Calculated properties

| Formula | Symmetry | Case | Theory | Result | observed |
|---|---|---|---|---|---|
| C28H26N4S4 | P-1 | at 1.5 GPa | r2SCAN+D3(BJ) | cell parameter a 5.130 Å; b 6.821 Å; cell length c 17.58 Å; crystallographic density Dx 1.595 g/cc; ⟨dNN⟩ 1.198 Å; shortest S nearest-neighbour distance 1.724 Å | C28H26N4S4 (P-1): a = 5.27, b = 7.28, c = 18.461 Å (single crystal, 133 K, single-crystal X-ray diffraction, on the paper's own axes) |
| In3Al3P4As2 | P3m1 | - | hybrid DFT (HSE06) | cell parameter a 4.058 Å; cell length c 19.95 Å; crystallographic density Dx 4.080 g/cc; ⟨dNN⟩ 2.456 Å; shortest As nearest-neighbour distance 2.439 Å; longest As bond length in the first coordination shell 2.561 Å | - |